DFT results

Within DFT-PBEsol, HfTaNi4Si4 (space group Cmmm) (at 15 GPa) is found to have a volume of 12.1 Å³/atom.
CHf<sub>8</sub>N (space group Fm-3m) was studied in OFR2, where its volume equals 18.2 Å³/atom.
Within DFT-HSE06, InRh<sub>2</sub>Sn<sub>3</sub> (space group Fmm2) is found to have a volume of 19.5 Å³/atom.
Within DFT-PBEsol, AlGa (space group P-6m2) is found to have a volume of 16.9 Å³/atom.
PtCo3Al4 (space group P4/mmm) was studied in mBEEF, where its volume equals 11.8 Å³/atom.
BaBeCaSb<sub>2</sub> (space group Cmc2<sub>1</sub>) (+0.8% biaxial strain in the (100) plane) was studied in HISS, where its volume equals 30.3 Å³/atom.
GeHfO<sub>8</sub>Zr<sub>2</sub> (space group Cmm2) was studied in MACE-MPA-0 (machine-learned potential), where its volume equals 12.3 Å³/atom.
Al<sub>2</sub>AsGa<sub>2</sub>P<sub>2</sub>Sb (space group Pmm2) was studied in PBEsol+D3(BJ)-ATM+SOC, where its volume equals 22.3 Å³/atom.
Within DFT (LDA), GeO<sub>6</sub>Pb<sub>3</sub> (space group R-3) is found to have a volume of 12.8 Å³/atom.
In the lab, CdF2 (Fm-3m) shows a volume of 13.03 Å³/atom (diffraction). Within DFT-r2SCAN, fluorite cadmium fluoride (space group Fm-3m) is found to have a volume of 13.0 Å³/atom.
rhombohedral ScZn₃GaSe₆ (space group R3m, #160) was studied in MACE-MPA-0 (machine-learned potential), where its volume equals 25.2 Å³/atom.
Within DFT-PBEsol, GeSi3 (space group P-4m2) is found to have a volume of 20.6 Å³/atom.